Calculated properties

According to r²SCAN, AgPaO3 in Pnma has an incompressibility of 109 GPa.
At the r²SCAN level, triclinic Mo3Sb2O14 in #2 shows an incompressibility of 54 GPa.
At the r²SCAN level, tetragonal CsSc3Ir11Sb2 in #123 shows an incompressibility of 99 GPa.
At the r²SCAN level, triclinic Hf3MoO9 in #2 shows an incompressibility of 133 GPa.
According to r2SCAN+rVV10, rhombohedral NaCaSn3GeAs4 in #166 has an incompressibility of 44 GPa.
Measurements on Dy2O3 (Ia-3) find a bulk modulus of 144 GPa (powder, sonic resonance). According to r²SCAN, Dy2O3 in P-3m1 has an incompressibility of 158 GPa.
According to r2SCAN+rVV10, triclinic MgNiIn4Al4F30 in #2 has an incompressibility of 42 GPa.
According to r2SCAN+rVV10, monoclinic In2Se5 in #12 has an incompressibility of 23 GPa.
According to r2SCAN+rVV10, triclinic Cs2Sb2TeS3 in #2 has an incompressibility of 15 GPa.
According to r2SCAN+rVV10, C4N4S3 in Pbcn has an incompressibility of 14 GPa.
At the r2SCAN+rVV10 level, triclinic GdBi31O16Se32 in #1 shows an incompressibility of 54 GPa.
At the r2SCAN+rVV10 level, orthorhombic CuInTiS3 in #63 shows an incompressibility of 46 GPa.